HSE run on FrYTe2 (space group P6_3/mmc, No. 194), same cell size and shape as FrScTe2 finished: calculated energy band gap = 1.68 eV
r²SCAN+D3(BJ) run on TiPt2Se4Te2 (space group P-3m1, No. 164), uniaxial strain ∥ [11-20]: -1% finished: magnetization M = 0.03 μ_B/atom
r²SCAN+rVV10 run on Al2GaB6 (space group R-3m) finished: D(E) averaged from about 0.2 eV below to about 0.2 eV above EF = 0.118 states/eV per atom
r²SCAN run on B7P2Bi3Sb2 (space group R3m), at 5 GPa (remark: without LO-TO splitting) finished: maximum zone-center phonon frequency (no LO-TO splitting) = 784 cm^-1
r²SCAN run on Mg2CoZn3 (space group R-3m, No. 166) finished: average volume per atom = 14.8 A^3/atom
r²SCAN+D3(BJ) run on Ga2S3 (space group C2/m, No. 12) (remark: without LO-TO splitting) finished: maximum zone-center phonon frequency (no LO-TO splitting) = 416 cm^-1; vs observed: Ga2S3 (Cc): highest zone-centre phonon 407 cm⁻¹ (powder, Raman scattering)
HSE run on HgZn3O4 (space group P-4m2, No. 115) finished: average volume per atom = 13.1 A^3/atom
HSE06+D3(BJ) run on Ge2Te2SSe (space group Cm, No. 8) (remark: doubtful) finished: calculated energy band gap = 0.85 eV
r²SCAN run on Cd3Sc3As3Se2S (space group Cm, No. 8) finished: formation energy per atom = -0.98 eV/atom
r²SCAN+rVV10 run on CsRbSn2O3 (space group R-3m, No. 166), 1.5 GPa finished: average volume per atom = 23.1 A^3/atom
r²SCAN run on Hf2ZnGa3 (space group R-3m, No. 166) finished: ρ(300 K) = 20.1 μΩ·cm
GGA-PBEsol run on Ga3Al4As7 (space group I-4m2, No. 119) finished: wavenumber of the lowest-lying optical phonon at the Brillouin zone centre (negative if imaginary) = 47.58 cm^-1